Calculated properties

| compound | symmetry | measured | functional | V/N [Å³/atom] |
|---|---|---|---|---|
| delafossite CuInO$_2$ | R$\bar{3}$m | volume 13.60 Å³/atom (diffraction) | WC | 13.7 |